Calculated properties

formula; symmetry; system; theory; remark; result; measured
Cs₂AuCl; Cmcm; -; PBEsol; -; "hole mass (harmonic mean over directions) 0.413 m_e; shear modulus (Hill average) 6.37 GPa; Young's modulus (Hill average) 16.44 GPa; Poisson's ratio (Hill average) 0.291; longitudinal speed of sound in a polycrystal 2.044 km/s"; -
ZnGa₂S₂Te₂; C2; -; HSE06; -; mean electron mass 0.26 electron masses; -
W₃CrSi₂C₆; P3m1; -; PBEsol; -; "density of states within about 0.4 eV of the Fermi level 0.493 states/eV per atom; spin polarisation near the Fermi level 6.49 %; shear modulus (Hill average) 62.35 GPa; Young's modulus (Hill average) 170.6 GPa; elastic constant C11 324.6 GPa; elastic constant C12 109.9 GPa"; -
Ti₂CuPd₅; I4/mmm; biaxially strained by -1.2% in the (001) plane; r²SCAN; without LO-TO splitting; top optical phonon 252 cm⁻¹; -
Al₃B₂As₅; R3m; -; r²SCAN; without LO-TO splitting; top optical phonon 664 cm⁻¹; -
monoclinic Ga₂S₃; Cc; -; PET-OMAD-S (machine-learned potential); -; "shear modulus (Hill average) 25.22 GPa; Young's modulus (Hill average) 60.10 GPa; Poisson's ratio (Hill average) 0.192; longitudinal speed of sound in a polycrystal 4.245 km/s; transverse speed of sound in a polycrystal 2.622 km/s; elastic Debye temperature 310.4 K"; -
MgMnP; P4/nmm; -; LDA; doubtful: it relaxed to a cell whose proportions differ from the given one's by over 8%; volume 13.7 Å³ per atom; -
ScNi3B2; P6/mmm; -; vdW-DF-cx; -; density of states within about 0.4 eV of the Fermi level 0.597 states/eV per atom; -
WTiGe2; P-6m2; -; optB88-vdW; -; energy of formation -0.04 eV per atom; -
IrRh₃; Pmmm; -; r²SCAN; -; energy of formation -0.01 eV per atom; -
1T-PdSe2; P-3m1; at 5 GPa; HSE06; -; calculated band gap 0.00 eV; PdSe2 (Pbca) at ambient pressure: band gap = 0.4 eV (powder, resistivity)
KGaGe; P6₃/mmc; -; PBEsol; -; "elastic constant C33 41.70 GPa; elastic constant C44 12.32 GPa; Poisson's ratio (Hill average) 0.204; longitudinal speed of sound in a polycrystal 4.200 km/s; transverse speed of sound in a polycrystal 2.561 km/s; elastic Debye temperature 279.0 K"; -
Ga₂GeSe; I4̄2d; -; PBEsol; -; bulk modulus 57 GPa; -
CuNbO₃; C2/m; biaxially strained by +1.6% in the (001) plane; HSE06; -; calculated smallest direct gap 2.173 eV; unstrained CuNbO3 (C2/m): smallest direct gap = 2.09 eV (powder, diffuse reflectance)
Sb4Se4BrCl3; P3m1; -1.2% uniaxial strain along [1-100]; r²SCAN+D3(BJ); -; "lattice constant a 7.920 Å; lattice constant c 6.248 Å; density 4.799 g/cm³; mean distance to the nearest neighbour 2.787 Å; shortest distance from Sb to its first shell of neighbours 2.732 Å; longest distance from Sb to its first shell of neighbours 3.019 Å"; -
MgCu₂SiSe₄; Pmn2₁; under uniaxial strain of -1.2% in the [010] direction; HISS+SOC; -; calculated smallest direct gap 2.583 eV; -
TaNb₂N; Cmmm; lattice fixed to that of TaCr₂N; PBEsol; -; "density of states within about 0.2 eV of the Fermi level 0.522 states/eV per atom; mean Fermi velocity 5.042 10⁵ m/s"; -
AlSiP; R3m; -; HSE06; -; calculated band gap 1.77 eV; -
CoMn; Pm3̄m; -; r²SCAN-L; -; "density of states within about 0.2 eV of the Fermi level 0.793 states/eV per atom; mean Fermi velocity 3.288 10⁵ m/s; spin polarisation near the Fermi level 88.53 %; largest spin moment on one atom 2.983 μB"; -
CuYTe₂; I4̄2d; -; r²SCAN; -; mean electron mass 1.42 electron masses; -
Pt₂NiCuAl₂; R3m; -; PBEsol; -; "elastic constant C33 179.9 GPa; elastic constant C44 5.89 GPa; Poisson's ratio (Hill average) 0.481; longitudinal speed of sound in a polycrystal 3.986 km/s; transverse speed of sound in a polycrystal 0.753 km/s; elastic Debye temperature 101.8 K"; -
ZnGaNO; Pca2₁; -; r²SCAN; -; volume 11.6 Å³ per atom; -
LiBaAlSb₂; I4̄m2; -; PBEsol; -; "shear modulus (Hill average) 21.63 GPa; Young's modulus (Hill average) 55.15 GPa; elastic constant C11 86.32 GPa; elastic constant C12 13.35 GPa; elastic constant C13 25.79 GPa; elastic constant C33 65.14 GPa"; -
TiTa2Ge2Si4; C222; -; r²SCAN; -; density of states within about 0.2 eV of the Fermi level 0.234 states/eV per atom; -
La₃Y₃InGa₂Ge₃; C2; biaxially strained by -3% in the (001) plane; PBEsol; without LO-TO splitting; top optical phonon 214 cm⁻¹; -
Mg₂SnSiAs₄; I4̄; -; r²SCAN; -; "lattice constant a 5.994 Å; lattice constant c 11.35 Å; density 4.034 g/cm³; mean distance to the nearest neighbour 2.457 Å"; -
ZrPt2S3Se3; P3m1; -; r²SCAN+D3(BJ); -; lowest optical phonon at the zone centre (negative if imaginary) 26.80 cm⁻¹; -
Al₂AsSb; Pmm2; -; LDA; -; hole mass (harmonic mean over directions) 0.291 m_e; -
RbZnAs; P6̄m2; -; PET-OMat-S (machine-learned potential); -; bulk modulus 28 GPa; -
FeAgNi; I4mm; -; BLYP; doubtful: it includes the strain energy of another functional's geometry; energy of formation 0.27 eV per atom; -
MgAg₂ZrSe₄; I4̄2m; -; MACE-MPA-0 (machine-learned potential); without LO-TO splitting; top optical phonon 234 cm⁻¹; -
InAl₂P₃; I4̄m2; under uniaxial strain of +3% in the [001] direction; PET-OMat-S (machine-learned potential); -; "energy relative to the unstrained cell 4.736 meV/atom; uniaxial stress, positive in tension 2.343 GPa"; -